rev-vdW-DF2 run on NbW2ReSe8 (Pmm2) finished: CBM effective mass = 0.62 mₑ
MACE-MPA-0 (machine-learned potential) run on CuNi (#221) finished: energy per atom referenced to the P4/mmm structure = 46.53 meV/atom
DFT (PBEsol) run on Y3Sc4GaN8 (Pmmm) (remark: without LO-TO splitting) finished: top zone-centre optical mode = 673 1/cm
DFT (PBE) run on BN₄ScY₂ (#8) finished: CBM effective mass = 0.47 mₑ
HSE06@PBE run on ordered Mg₀.₂₅Zn₀.₇₅O (#156), (0001)-plane biaxial strain: +1%, cell clamped out of plane finished: calculated smallest direct gap = 2.948 eV [observed: Mg0.25Zn0.75O (alloy, wurtzite, P63mc): band gap = 3.8 eV (film, 300 K, optical absorption)]
WC run on AsCoRh (#62) finished: net spin moment = 0.13 μB per atom
DFT (PBE) run on Ge₄Ni₂PtRu (#6) finished: mean density of states in a window of roughly ±0.2 eV centred on EF = 0.304 states/eV per atom
DFT (PBE) run on CoNi₁₁P₇Y₂ (#6) finished: formation energy = -0.79 eV/atom